Simulation summary

crystal	space group	case	functional	remark	result	experiment
In2GaAlN4	Cm, monoclinic	(001)-plane biaxial strain: +1.6%	PBEsol	-	a 12.53 Å; b lattice parameter 3.380 Å; c-axis length 11.53 Å; mass density 5.971 g cm⁻³; ⟨dNN⟩ 1.987 Å; shortest center-to-vertex distance in the N coordination polyhedron 1.883 Å	-
Na3CuI4	R-3m	at 1.5 GPa	PBE	-	a 4.335 Å; c-axis length 43.49 Å; mass density 4.505 g cm⁻³; ⟨dNN⟩ 3.059 Å; shortest center-to-vertex distance in the I coordination polyhedron 2.921 Å; first-shell I bond distance (max.) 3.169 Å	-
InAl2AsSb2	Cm	-	PBEsol	-	V/N 28.5 A^3/atom	-
ordered W0.5Mo0.5N	Pnnm, orthorhombic	(001)-plane biaxial strain: -0.8%	PET-OMat-S (machine-learned potential)	-	V/N 10.0 A^3/atom	-
CaLa2SnO6	R-3, rhombohedral	at a pressure of 3 GPa	PBEsol+D3(BJ)	-	V/N 13.7 A^3/atom	-
HfWO4	Pc, monoclinic	(001)-plane biaxial strain: -0.5%	LDA	-	density of states N(E) averaged over approximately EF ± 0.4 eV 0.322 states/eV per atom; E_strain 0.670 meV/atom; average in-plane stress (σxx + σyy)/2 (tensile > 0) -1.935 GPa	-
Zr2MnP2	P6_3/mmc, hexagonal	-	PBE	-	maximum local spin moment 0.920 μ_B	-
IrPt2NiSi4	Pm	+1.5% biaxial strain in the (100) plane	PBE	-	a 5.381 Å; b lattice parameter 3.589 Å; c-axis length 6.083 Å; mass density 10.65 g cm⁻³; ⟨dNN⟩ 2.409 Å; shortest center-to-vertex distance in the Si coordination polyhedron 2.375 Å	-
In2Ga2AlAs5	R3m	+2.4% shear strain between [11-20] and [1-100]	PBEsol	doubtful: the gap is so narrow that the bands may be crossed or inverted	calculated Eg (direct) 0.037 eV	-
InScZnO4	R3m, rhombohedral	uniaxial [11-20] strain of +2%, laterally clamped	LDA	-	directionally averaged hole effective mass (harmonic mean) 2.033 m_e; E_strain 3.621 meV/atom; applied uniaxial stress (σ > 0 for tension) 5.100 GPa	-
CdGa2S4	Fd-3m, cubic	in the unit cell of CdAl2S4	B3LYP	-	calculated Eg 2.93 eV	unstrained CdGa2S4 (I-4): band gap = 3.44 eV (single crystal, photoelectric measurements)
2H-SiC	P63mc	started as wurtzite	HSE06@PBE	-	calculated Eg 3.22 eV	band gap = 3.2 eV (2H)
RuCoRh	I4mm, tetragonal	-	PET-OMat-S (machine-learned potential)	-	minimum optical phonon frequency ω_min at the Γ point (imaginary modes negative) 149.3 cm^-1	-
Cs2NiBi2	Cmcm, orthorhombic	-	PBE	-	magnetization M 0.00 μB per atom	-
SnMoSe2Te2	P-6m2, hexagonal	-	HSEsol	-	calculated Eg 0.00 eV	-
Fe4Co3Ni	Cmmm	-1.5% biaxial strain in the (001) plane	r2SCAN	-	magnetization M 2.25 μB per atom	-
WTe2	-	2D slab	revPBE	-	IP 4.59 eV	-
ordered Cd0.5Hg0.5Te	P3m1, trigonal	ε_[11-20] = -3%, uniaxial	PET-OMAD-S (machine-learned potential)	-	V/N 34.1 A^3/atom	-
KSn2Cl5	I4/mcm, tetragonal	at a pressure of 2 GPa	HSE06	-	calculated Eg 3.74 eV	-
Ti2CuAl3	Cm, monoclinic	(010)-plane biaxial strain: +1.5%	r2SCAN	-	first-shell Ti bond distance (max.) 3.012 Å; out-of-plane strain ε⊥ for the (010) orientation -1.573 %	-
WC-type NbN	-	-	PBEsol	-	V/N 10.6 A^3/atom	volume = 10.44 Å³/atom (diffraction)
ordered MoSe0.75S1.25	Cm, monoclinic	(100)-plane biaxial strain: -3.6%	PBE+D3(BJ)	-	calculated Eg (direct) 1.046 eV	-
CuAu-ordered In0.5Ga0.5P	-	-	HSE06	-	calculated Eg 1.88 eV	In0.5Ga0.5P (alloy, F-43m): band gap = 1.9 eV (298 K, direct, random alloy (disordered Ga/In))
alpha-Pb3V2O8	C2, monoclinic	-	PBE	doubtful: it includes the strain energy of another functional's geometry	E_f -1.86 eV/atom	Pb3V2O8 (P21/c): formation enthalpy = -1.893 eV/atom (298 K)
ordered Ta0.5Nb0.5As	Pmm2, orthorhombic	-	r2SCAN	-	mass density 10.05 g cm⁻³; ⟨dNN⟩ 2.623 Å; a 3.420 Å; b lattice parameter 3.455 Å; c-axis length 11.84 Å; mean As-site bond distance (CN = 6) 2.623 Å	-
LiC	Immm, orthorhombic	+2% biaxial (001) strain at constant perpendicular cell length	MACE-MPA-0 (machine-learned potential)	without LO-TO splitting	maximum zone-center phonon frequency (no LO-TO splitting) 1764 cm^-1	unstrained LiC (Immm): highest zone-centre phonon = 1872 cm⁻¹ (powder, Raman at room temperature)
anatase TiO2	I41/amd	-	LDA	-	calculated Eg (direct) 2.432 eV	smallest direct gap = 3.5 eV (anatase)
PbZrO3	I4/m	-	PBEsol	doubtful: it includes the strain energy of another functional's geometry	energy per atom referenced to the P4mm structure 61.16 meV/atom	-
stannite Cu2MnSnSe4	-	-	r2SCAN	-	density of states N(E) averaged over approximately EF ± 0.2 eV 0.098 states/eV per atom; spin polarisation near the Fermi level 11.26 %; maximum local spin moment 4.159 μ_B	-
GeTe	-	2D slab	rSCAN	-	directionally averaged hole effective mass (harmonic mean) 0.159 m_e	-
ordered FeSn0.5Si0.5	P-6m2, hexagonal	-	PBEsol	-	V/N 14.7 A^3/atom	-
In2AlP2As	P3m1, trigonal	-	PBEsol	doubtful: it includes the strain energy of another functional's geometry	E_f -0.29 eV/atom	-